DFT results

compound, symmetry, system, method, result, experiment
YNi₃ZnB, P6/mmm, -, DFT-r2SCAN, crystallographic density Dx 7.43 g cm⁻³; decomposition energy ΔEd (compound minus competing phases) -57 meV atom⁻¹; cohesive energy 4.82 eV/atom; electronic DOS g(EF) 0.37 per eV per atom, -
X1-Ho₂SiO₅, -, -, DFT-HSE06, mean atomic volume 12.3 Å3/atom, volume = 12.47 Å³/atom (diffraction)
Cr₃C₂N, R-3m, -, DFT-PBE, ΔEf -0.15 eV/atom, -
K₂NaCu₃P₂, R3m, -, DD-r2SCANH with spin-orbit coupling, Eg^dir − Eg (DD-r2SCANH) 0.09 eV, -
CoPS, Pca2₁, -, DD-RSH-CAM, computed DD-RSH-CAM minimum direct gap minus fundamental gap 0.41 eV, -
Ta₂Rh₅Sn, P4/mmm, -, DFT-PBE, mean atomic volume 15.6 Å3/atom, -
Cs₇TlI₈, Fm-3m, no spin, HSEsol, crystallographic density Dx 4.10 g cm⁻³, -
EuYTiO5, P21/m, -, DFT-r2SCAN, ΔEf -3.51 eV/atom, -
AlB3O6, Imm2, -, DFT-r2SCAN, total magnetic moment per atom 0.00 μB/atom, -
Na₇Bi₃O₁₀, P-1, -, r2SCAN+D3, ΔEf -1.54 eV/atom, -
TlVF₆, R-3, -, DFT-r2SCAN, ΔEf -2.77 eV/atom, -
BaO, P-6m2, -, DFT-r2SCAN, mean atomic volume 20.5 Å3/atom, -
CrI2, I41/amd, -, r2SCAN+rVV10, computed electronic band gap 0.60 eV, -
Zr₅OsSb₃, P6₃/mcm, -, DFT-r2SCAN, ΔEf -0.69 eV/atom, -
Mn₂GaC MAX phase, -, -, DFT-r2SCAN, crystallographic density Dx 7.05 g cm⁻³; decomposition energy ΔEd (compound minus competing phases) -21 meV atom⁻¹; cohesive energy 4.40 eV/atom; electronic DOS g(EF) 0.39 per eV per atom, density = 6.96 g/cm³ (theoretical density from lattice parameters)
TlNiF₃, P6₃/mmc, -, DFT-PBE, computed minimum direct band gap 1.64 eV, -
Tl₂NiCoCl₆, Pmma, -, r2SCAN+U, ΔEf -1.08 eV/atom, -
Ba₂SbCl, Pnma, -, r2SCAN+rVV10, crystallographic density Dx 4.70 g cm⁻³; decomposition energy ΔEd (compound minus competing phases) 60 meV atom⁻¹; cohesive energy 4.08 eV/atom, -
Ag₂UCl₆, P-3, -, r2SCAN+rVV10, mean atomic volume 21.8 Å3/atom, -
YPd3B2, P6/mmm, -, DFT-PBE, ΔEf -0.39 eV/atom, -
NaCo₃O₆, C2/m, -, DFT-r2SCAN, total magnetic moment per atom 0.00 μB/atom, -
Ba2InTaO6, Fm-3m, -, DFT-HSE06, computed minimum direct band gap 5.93 eV, -
Mn₅O₈, R-3m, -, PBE+U, total magnetic moment per atom 1.46 μB/atom, -
antiperovskite Rb₃AuO, Pm-3m, -, r2SCAN+rVV10, ΔEf -0.74 eV/atom, -
Ta2FeB2, P4/mbm, -, DFT-r2SCAN, crystallographic density Dx 12.96 g cm⁻³; decomposition energy ΔEd (compound minus competing phases) -10 meV atom⁻¹; cohesive energy 7.31 eV/atom; electronic DOS g(EF) 0.33 per eV per atom, -
RbPaSe3, P63/mmc, -, r2SCAN+rVV10, crystallographic density Dx 5.36 g cm⁻³; decomposition energy ΔEd (compound minus competing phases) 59 meV atom⁻¹; cohesive energy 4.65 eV/atom, -
CuTiF6, P4/mmm, -, r2SCAN+U, maximum atomic magnetic moment μ_max 0.75 Bohr magnetons; saturation magnetic polarisation Js 0.00 T; magnitude of the spin polarisation P at the Fermi energy 0.0 %; min(E_non-FM) − EFM -83.9 meV per magnetic atom, -
LiLuIn₂, Fm-3m, -, DFT-PBE, ΔEf -0.35 eV/atom, -
CeCoZn, Pnma, -, DFT-r2SCAN, mean atomic volume 17.4 Å3/atom, -
Mn5AlTe8, P3m1, -, r2SCAN+rVV10, ΔEf -0.48 eV/atom, -
C40 TaSi₂, -, -, DFT-PBE, rigidity modulus 143 GPa; Young's modulus 340 GPa, "shear modulus = 151 GPa (295 K, resonant ultrasound spectroscopy), Young's modulus = 357 GPa"
NaMnF₄, C2/m, -, r2SCAN+U+rVV10, mean atomic volume 12.7 Å3/atom, NaMnF4 (P21/c): volume = 12.81 Å³/atom (diffraction)